α-Na2MoO4: theory against experiment

Static dielectric constant
- calculated, PBE+D3: 6.16
- calculated, revPBE: 7.56
- calculated, r2SCAN: 5.934
- calculated, PBE+U: 6.86
- calculated, PBE: 6.633
- calculated, LDA: 5.93
- calculated, PBE0: 6.47
- calculated, HSE06: 6.49
- calculated, PBEsol: 6.427
- calculated, r²SCANh: 5.92
- calculated, r²SCAN+D3: 5.72
- calculated, B3LYP: 6.58
- calculated, r²SCAN+rVV10: 5.72
- calculated, RPBE: 7.64
- lab: 4.1 (α, ceramic, at 13.394 GHz, sintered at 660 °C)

Lattice constant a
- calculated, PBE: 9.217 Å
- calculated, LDA: 8.908 Å
- calculated, MS2: 9.063 Å
- calculated, HSEsol: 9.027 Å
- calculated, r2SCAN: 9.067 Å
- calculated, LAK: 9.027 Å
- calculated, PBE0: 9.115 Å
- calculated, SCAN: 9.012 Å
- calculated, vdW-DF-cx: 9.146 Å
- calculated, PBE+D3: 9.094 Å
- calculated, HSE06: 9.119 Å
- calculated, PBE+U: 9.222 Å
- calculated, PBEsol: 9.09 Å
- calculated, BEEF-vdW: 9.249 Å
- lab: 9.108 Å (spinel, 298 K)
- lab: 9.12 Å (spinel)
- lab: 9.109 Å (298 K, time-of-flight neutron powder diffraction)

Band gap
- calculated, RPBE: 4.32 eV
- calculated, DD-r²SCANH with spin-orbit coupling: 8.01 eV
- calculated, r²SCAN+D4: 4.87 eV
- calculated, PBE+U: 4.37 eV
- calculated, r2SCAN: 4.86 eV
- calculated, PBE: 4.35 eV
- calculated, r²SCAN0: 7.29 eV
- calculated, vdW-DF-cx: 4.41 eV
- calculated, PBE0: 6.92 eV
- calculated, HSE06: 5.98 eV
- calculated, LDA: 4.50 eV
- calculated, PBEsol+U: 4.79 eV
- calculated, GW (G0W0@r²SCAN): 7.47 eV
- calculated, PBEsol: 4.43 eV
- lab: 4.57 eV (optical gap, absorption edge from [F(R)hv]^2 plot, UV-Vis diffuse reflectance)